DFT results

- orthorhombic WTaSi4 [No. 65], (1 0 0) slab, 9.2 Å film: DFT-PBE N(E) within ~0.2 eV of E_F 0.535 states/eV per atom
- hexagonal LuAuGe [No. 186], (11-20) slab, 4.3 Å film: DFT-r2SCAN work function φ 4.2 eV
- rhombohedral ordered In0.25Ga0.25Al0.5Sb [No. 160], (11-20) slab, 4.4 Å film: DFT-PBE CBM depth below vacuum 3.7 eV
- ordered RuGe0.5Si0.5, slab cut parallel to the (100) plane, about 10 Å thick: DFT-r2SCAN work function φ 4.6 eV
- Mo3ReSe8 [Pmm2]: PBE+D3(BJ) N(E) within ~0.4 eV of E_F 0.230 states/eV per atom
- aluminum arsenide: DFT (LDA) cell volume per atom 22 Å3/atom; vs measured: volume = 22.67 Å³/atom (diffraction)
- Zn2La [Fd-3m]: WC N(E) within ~0.4 eV of E_F 0.536 states/eV per atom
- wurtzite cadmium telluride [No. 186], (11-20) slab, 4.6 Å film: DFT-HSE06 computed direct band gap 3.058 eV; vs measured: CdTe (P63mc): band gap = 1.47 eV (film, UV-Vis absorption)
- tetragonal CdSiBi2 [No. 122], (1 1 0) slab, 11.5 Å film: DFT-PBEsol CBM depth below vacuum 4.2 eV
- orthorhombic ordered Ga0.75Al0.25Sb [No. 25], neutral vacant aluminum site, 32-atom cell: DFT (LDA) computed E_gap (HOMO-LUMO) 0.000 eV
- tetragonal NbNiAl2 [No. 119], (1 0 0) slab, 5.7 Å film: DFT-r2SCAN work function φ 4.3 eV
- rhombohedral CaMgGe2Si2 [No. 160]: DFT (LDA) N(E) within ~0.4 eV of E_F 0.228 states/eV per atom